Within HSE, a two-dimensional structure of YTeI (lattice parameters set to BiTeI values) is found to have a calculated smallest direct gap of 3.312 eV.

Within r²SCAN, MgNa2C2O6 (space group R-3, No. 148) (at 5 GPa) is found to have a calculated smallest direct gap of 5.527 eV.

Within r²SCAN, ordered Sn0.25Si0.75O2 (space group C2/m, No. 12) (uniaxial strain ε = +2% along [010]) is found to have a calculated smallest direct gap of 3.692 eV.

Al3GaO6 (space group R3) was studied in HSE06@PBE, where its calculated smallest direct gap equals 6.707 eV. Measurements on Al3GaO6 (alloy, R-3c) find a band gap of 7.88 eV (film, XPS energy-loss onset).